Calculations on Mg2FeAl3S8 (Imm2, no. 44) with DFT (r2SCAN) yield a volume of 18.6 Å³/atom. With DFT-PBE, we obtain for GdCoSi3 (I4mm, no. 107) a volume of 15.9 Å³/atom. With r2SCAN+rVV10, we obtain for diindium tritelluride (In2Te3) (P21/c, no. 14) a volume of 37.6 Å³/atom. In experiments on In2Te3 (F-43m), the volume is 35.18 Å³/atom (diffraction). With r2SCAN+rVV10, we obtain for Mn2CrTe3 (P63/mcm, no. 193) a volume of 23.7 Å³/atom. Calculations on Hf5Nb3Te4 (P4mm, no. 99) with r2SCAN+D4 yield a volume of 23.8 Å³/atom. With r2SCAN+rVV10, we obtain for Mn2Ni2P2O (I4/mmm) a volume of 12.0 Å³/atom. With r2SCAN+rVV10, we obtain for TlNbF6 (R-3, no. 148) a volume of 15.4 Å³/atom. With DFT-PBE, we obtain for NbWB2 (Amm2, no. 38) a volume of 10.9 Å³/atom. Calculations on Sr2Cu2CoO2Se2 (I4/mmm) with DFT (r2SCAN) yield a volume of 16.8 Å³/atom. Measurements on it find a volume of 16.72 Å³/atom (298 K, diffraction). Calculations on Ba2SnBr6 (Pnma) with HSEsol yield a volume of 32.1 Å³/atom. Calculations on nickel cobalt sulphide (NiCo2S4) (Imma, no. 74) with DFT-PBEsol yield a volume of 13.8 Å³/atom. With r2SCAN+rVV10, we obtain for Cs2NiP2 (Cmcm, no. 63) a volume of 29.1 Å³/atom. Calculations on K2Be(SO4)2 (P-4, no. 81) with hybrid DFT (HSE06) yield a volume of 15.1 Å³/atom. Calculations on In2TeSe2 (P61, no. 169) with r2SCAN+rVV10 yield a volume of 31.7 Å³/atom. Calculations on α-ZrNCl (Pmmn) with rev-vdW-DF2 yield a volume of 19.8 Å³/atom. As measured, ZrNCl (R-3m) has a volume of 17.29 Å³/atom (diffraction). With DFT-PBE, we obtain for Mg2PtCuIn2 (Fdd2, no. 43) a volume of 19.5 Å³/atom. With DFT (r2SCAN), we obtain for CeLu2Sc2Al5 (R-3m, no. 166) a volume of 21.3 Å³/atom. With DFT (r2SCAN), we obtain for Ga2O3 (Pbcn) a volume of 9.4 Å³/atom. In experiments on Ga2O3 (C2/m), the volume is 10.44 Å³/atom (273 K, diffraction). With DFT-PBE, we obtain for Ca2MgGe2 (P4/mbm, no. 127) a volume of 24.4 Å³/atom. Calculations on silver chromium disulfide (AgCrS2) (Fd-3m, no. 227) with r2SCAN+rVV10 yield a volume of 17.0 Å³/atom. Experimentally, AgCrS2 (R3m) has a volume of 18.11 Å³/atom (diffraction). Calculations on K2PdF4 (I4/mmm) with DFT (r2SCAN) yield a volume of 18.2 Å³/atom. With r2SCAN+rVV10, we obtain for NaGe2MoO6 (C2/c, no. 15) a volume of 12.1 Å³/atom. With r2SCAN+U, we obtain for copper(I) ferrite (CuFeO2) (I-42d, no. 122) a volume of 11.7 Å³/atom. Measurements on CuFeO2 (R-3m) find a volume of 11.41 Å³/atom (diffraction). Calculations on Ta2WCTe2 (P3m1, no. 156) with r2SCAN+rVV10 yield a volume of 19.2 Å³/atom. With r2SCAN+rVV10, we obtain for CsAlSeI2 (Immm, no. 71) a volume of 40.0 Å³/atom. Calculations on NaNi2TeO6 (R3, no. 146) with r2SCAN+rVV10 yield a volume of 10.6 Å³/atom. With vdW-DF-cx, we obtain for Pb3WO6 (R3, no. 146) a volume of 15.5 Å³/atom. Calculations on LaPdBi (P63mc, no. 186) with DFT (r2SCAN) yield a volume of 26.4 Å³/atom. Calculations on 4H-barium manganese trioxide with DFT-PBE yield a volume of 12.9 Å³/atom. Measurements on BaMnO3 (R-3m) find a volume of 12.93 Å³/atom (diffraction). Calculations on lead orthophosphate (Pb3(PO4)2) (Cm, no. 8) with r2SCAN+rVV10 yield a volume of 13.4 Å³/atom. In experiments on Pb3(PO4)2 (C2/c), the volume is 13.72 Å³/atom (diffraction). With r2SCANh, we obtain for NaPrTc2O6 (Pmn21, no. 31) a volume of 11.8 Å³/atom. Calculations on SrGeO4H2 (I-42d, no. 122) with DFT (r2SCAN) yield a volume of 11.3 Å³/atom.